According to r2SCAN, gold gallium bromide (AuGaBr4) (C222_1) has a crystal density of 4.43 g cm⁻³, a decomposition energy (negative if stable) of 23 meV atom⁻¹ and a cohesive energy of 2.59 eV atom⁻¹.
At the HSE06 level, barium strontium tantalum oxide (BaSr2Ta2O8) (R-3m) shows a formation energy from the elements of -3.0 eV atom⁻¹.
According to r2SCAN, nickel beryllium silicide (NiBeSi) (Pnma) (no spin) has a formation energy from the elements of -0.3 eV atom⁻¹.
According to r2SCAN, YNiBC (P4/nmm) has a magnetic moment of 0.0 μB/atom.
According to r2SCAN, Li3SbO4 (lithium orthoantimonate) (Cmmm) has a shear modulus μ of 58.9 GPa and an elastic modulus of 147 GPa.
Experiment gives BPS4 (I222) a density of 2.12 g/cm³ (α, orthorhombic, calculated from measured lattice parameters, X-ray). Experiment gives BPS4 (alloy, Ibam) a band gap of 3.3 eV (UV-vis-NIR spectroscopy). At the r2SCANh level, BPS4 (I222) shows a computed minimum direct band gap of 3.43 eV, a crystal density of 1.97 g cm⁻³ and a decomposition energy (negative if stable) of -28 meV atom⁻¹.
According to r2SCAN, In7GeIrO8 (F-43m) has a formation energy from the elements of -1.5 eV atom⁻¹.
According to r2SCAN, ScNbNi2Sn2 intermetallic (R3m) has a computed minimum direct band gap of 1.10 eV.
According to a search for the first decomposition (r2SCAN+rVV10), in part estimated by learned potentials, lanthanum osmium iodide (La6OsI10) (P-1) has a relative mass loss Δm/m0 for the first I removal step of 4.7 %.
According to r2SCAN+U, rubidium sodium manganese chloride (Rb2NaMnCl6) (I4/m) has an atomic volume of 27 Å³ per atom.
At the r2SCAN+U level, Ni2FeSbO6 (R-3) shows a highest magnetic moment on any atom of 3.92 μB, a net magnetization of 0.00 T and an E(lowest non-FM order) − E(FM) of -63 meV per magnetic atom.
According to r2SCAN+U fit to orders, Monte Carlo, Mn7SiO12 (P42/nmc) (transition: Curie) has a TC (energy-mapping method) of 270 K.